DFT results

crystal; space group; system; functional; calculated smallest direct gap [eV]; experiment
rhombohedral SnSb2Se2Te2; No. 160; ultrathin sheet, 1 layer; LDA; 0.461; -
Cs2SnCl6; Fm-3m; -; LDA; 2.318; optical gap = 4.4 eV (cubic vacancy-ordered perovskite, powder, optical absorption)
CuPt-ordered InGaP2; R3m; (11-20) surface, 8.0 Å film; r²SCAN; 1.940; bulk InGaP2 (R3m): band gap = 1.8 eV (spontaneously ordered sample, approximate value)
zinc-blende AlN; -; -; GGA-PBE; 3.977; AlN (F-43m): smallest direct gap = 5.93 eV (film, spectroscopic ellipsometry)
trigonal Al2NP; No. 156; (11-20) surface plane, 5.2 Å film; HSEsol; 2.440; -
rhombohedral HgZnSeTe; No. 160; (11-20) surface plane, 4.4 Å film; HSE; 2.521; -
β-GaS; No. 194; ultrathin sheet, 3 layers; PBE+D3(BJ); 1.974; bulk GaS (P63/mmc): smallest direct gap = 3.05 eV
monoclinic Si4C3Ge; No. 8; (010) surface plane, 8.0 Å film; revPBE; 0.868; -
Mg2Cl3Br; P-6m2; (11-20) surface, 6.5 Å film; HSE03; 4.077; -
Hg3B2O6; R-3c; -; HSE06@PBE; 3.754; -
rutile SnO2; P42/mnm; (001) surface, 4.8 Å film; HSE06@PBE; 2.319; bulk SnO2 (P42/mnm): band gap = 3.6 eV (bulk)
chalcopyrite ZnSnAs2; No. 122; (110) surface plane, 6.2 Å film; HSE; 1.022; bulk ZnSnAs2 (chalcopyrite, I-42d): band gap = 0.73 eV (300 K)